formula & symmetry & system & method & remark & result & expt. \\
\hline
GeHfO₈Zr₂ & No. 1 & +1.5% uniaxial strain along [100] & HSE06@PBE & - & calculated direct band gap 5.757 eV & - \\
ordered CdS₀.₂₅Se₀.₇₅ & No. 8 & - & DFT (PBEsol) & - & volume per atom 27 A^3/atom & - \\
BaO₄S & No. 63 & - & DFT (r2SCAN) & - & volume per atom 17 A^3/atom & BaO4S (Pnma): volume 14.46 Å³/atom (diffraction) \\
AlCu & R-3m & - & DFT (PBEsol) & - & DOS near EF (about ±0.2 eV) 0.332 states/eV per atom & - \\
MnS₂ & No. 58 & - & DFT (r2SCAN) & not the ground state; doubtful: it includes the strain energy of another functional's geometry & E_form -0.6 eV/atom & MnS2 (Pa-3): formation enthalpy -223.9 kJ/mol (298 K) \\
BaLiP & No. 189 & +2.4% biaxial strain in the (0001) plane, other dimensions held & DFT (PBEsol) & - & average nearest-neighbor distance 3.036 Å; shortest Li–X distance (X in the first shell) 2.886 Å; maximum distance from Li to its first-shell neighbors 3.601 Å & - \\
CHf₂N₃Zr₂ & No. 187 & - & DFT (PBEsol) & - & volume per atom 12 A^3/atom & - \\
Co₃Fe₂Ni₃ & No. 99 & - & DFT (PBE) & - & DOS near EF (about ±0.2 eV) 0.780 states/eV per atom; spin polarisation in the vicinity of the Fermi level -52.60 %; largest local magnetic moment (spin contribution) 2.699 μB & - \\
Cd₆S₂SeTe₃ & No. 8 & - & PET-MAD-S 1.6 (machine-learned potential) & - & E_form -0.7 eV/atom & - \\
Bi₄GdLa₃Pt₄ & No. 215 & -0.75% uniaxial strain along [001] & DFT (PBE) & - & calculated Eg 0.0 eV & - \\
Ca₂O₆SnZr & No. 25 & - & SevenNet-l3i5 (machine-learned potential) & - & E_form -2.6 eV/atom & - \\
FeNbS₄ & No. 10 & - & DFT (r2SCAN) & - & net magnetic moment μ 0.2 μB per atom & - \\
ordered GaP₀.₂₅As₀.₇₅ & No. 38 & - & GW (G0W0 from PBEsol) & - & calculated direct band gap 1.152 eV & GaP0.25As0.75 (alloy, F-43m): band gap 1.72 eV (film, photoluminescence) \\
FeNi₃ & No. 166 & +1% biaxial strain in the (11-20) plane & DFT (PBEsol) & - & net magnetic moment μ 1.1 μB per atom & unstrained FeNi3 (Cu3Au type, Pm-3m): saturation moment per atom 1.2 μB (ordered, approximate) \\
F₃In & No. 167 & started as R-3c & hybrid DFT (HSE06) & - & calculated direct band gap 6.450 eV & band gap 8.2 eV \\
CdMgO₈W₂ & No. 3 & - & PET-OMat-S (machine-learned potential) & - & VRH shear modulus G 52.47 GPa; E_Hill 138.0 GPa; Voigt-Reuss-Hill Poisson ratio ν_VRH 0.315; longitudinal wave velocity of the polycrystalline aggregate 5.244 km/s; isotropic aggregate VS 2.725 km/s; Debye temperature (elastic) 392.4 K & - \\
tetragonal HfO₃Sr & - & -2.4% biaxial strain in the (001) plane, other dimensions held & DFT (PBE) & - & average nearest-neighbor distance 2.162 Å; shortest O–X distance (X in the first shell) 2.051 Å; maximum distance from O to its first-shell neighbors 2.081 Å & - \\
MoNbTe₈W₂ & No. 25 & - & TPSS & - & calculated Eg 0.0 eV & - \\
ordered W₀.₂₅Mo₀.₇₅O₃ & - & sheet, -2% biaxial strain in its plane & GLLB-SC & - & electron band mass 0.51 m_e & - \\
Cl₃KPb & No. 221 & - & MACE-MPA-0 (machine-learned potential) & - & E_form -1.5 eV/atom & - \\
α-Ti & - & -2.4% biaxial strain in the (10-10) plane, other dimensions held & DFT (LDA) & - & DOS near EF (about ±0.2 eV) 1.040 states/eV per atom; Fermi-surface average of vF 2.622 10⁵ m/s; strain-induced change in total energy 21.46 meV/atom; half-trace of the in-plane stress tensor (compression negative) -7.600 GPa & - \\
CaHfIrO₆Sr & No. 82 & - & DFT (PBE) & - & net magnetic moment μ 0.1 μB per atom & - \\
Cd3Mg4S4Se3 & R3m & +1.2% biaxial strain in the (11-20) plane & DFT (PBEsol) & doubtful: the differences between the cells may be largely numerical noise or rounding & harmonic average of the effective mass of holes over crystal directions 0.434 m_e & - \\
LiNiOS & No. 160 & at 4 GPa & RPBE & - & DOS near EF (about ±0.2 eV) 0.633 states/eV per atom; Fermi-surface average of vF 2.562 10⁵ m/s & - \\
VPBr & - & sheet & DFT (PBEsol) & - & lattice parameter along the a axis 3.270 Å; average nearest-neighbor distance 2.413 Å; distance between the outermost atomic planes 3.118 Å; shortest P–X distance (X in the first shell) 2.334 Å; maximum distance from P to its first-shell neighbors 2.334 Å & - \\
Au & I4/mmm & - & DFT (LDA) & - & volume per atom 17 A^3/atom & Au (Fm-3m): volume 16.96 Å³/atom (diffraction) \\
NbO₆RuSr₂ & No. 87 & - & DFT (PBE) & - & largest local magnetic moment (spin contribution) 0.582 μB & - \\
ordered Si₀.₅Ge₀.₁₂₅Sn₀.₃₇₅ & No. 160 & +1.6% biaxial strain in the (0001) plane & DFT (PBE) & - & DOS near EF (about ±0.2 eV) 0.154 states/eV per atom; strain-induced change in total energy 4.341 meV/atom; half-trace of the in-plane stress tensor (compression negative) 1.641 GPa & - \\
CuOSeSr & No. 63 & - & MACE-MPA-0 (machine-learned potential) & - & E_form -1.3 eV/atom & - \\
HfO₆Pb₂Zr & No. 123 & - & MACE-MPA-0 (machine-learned potential) & without LO-TO splitting & highest optical phonon frequency at Γ 768 1/cm & - \\
GeBi2Te4 & - & sheet, +1% biaxial strain in its plane & DFT (r2SCAN) & doubtful & E_vac − E_VBM 4.8 eV & - \\
F₄MnSr & No. 140 & - & hybrid DFT (HSE06) & - & net magnetic moment μ 0.8 μB per atom & - \\